DFT results

Measurements on GeS (Pnma) find an electron affinity of 4.11 eV (photoemission ionisation energy minus band gap). The (11-20) surface of GeS (space group R3m) (5.6 Å film) was studied in HSE06@PBE, where its EA equals 3.9 eV. Within GGA-PBEsol, the (110) face of HfAu5Zn4 (space group P4/mmm, no. 123) (6.6 Å thick) (remark: doubtful) is found to have a DOS within ~0.2 eV of EF of 0.483 states/eV per atom.